DFT results

| Crystal | Symmetry | System | Theory | Remark | Result | measured |
|---|---|---|---|---|---|---|
| platinum palladium silicide PtPdSi₂ | Pmn2₁ | (100) surface plane, film thickness 5.3 Å | vdW-DF-cx | doubtful: it includes the strain energy of another functional's geometry | surface energy 1.84 J/m² | - |
| indium gallium sulfide In₃GaS₄ | - | ultrathin sheet | RPBE | doubtful | ionization potential 6.36 eV | - |
| (110) B2 ScAl surface | Pm3̄m | film thickness 11.8 Å | RPBE | - | density of states within about 0.2 eV of the Fermi level 0.586 states/eV per atom | - |
| beta-Li3PO4 | Pmn21 | F substituting for O (site 2 of 3), 1 in 16 | SevenNet-l3i5 (machine-learned potential) | - | substitution energy 1.39 eV | - |
| (101̄0) wurtzite cadmium(II) telluride surface | P6₃mc | film thickness 16.2 Å | HSE06@PBE | - | calculated band gap 1.69 eV | CdTe (P63mc): band gap 1.47 eV (film, UV-Vis absorption) |
| In₃Al₃P₅As | P3m1 | Va_Al× (site 2 of 3), 36 atoms/cell | PBEsol | doubtful: the moment doesn't fit the electron count, so bands are partly filled on this k-mesh | net spin moment of the cell 1.382 μB; largest spin moment on one atom 0.179 μB | - |
| Fe-Co-Ni compound Fe₂CoNi | Pmmm | - | PBEsol | - | lowest optical phonon at the zone centre (negative if imaginary) 135.7 cm⁻¹ | - |
| HfSnTeS₃ | Pm | - | r2SCAN+D3(BJ) | - | mean distance from S to its 3 nearest neighbours 2.571 Å; mean distance from Te to its 3 nearest neighbours 2.918 Å | - |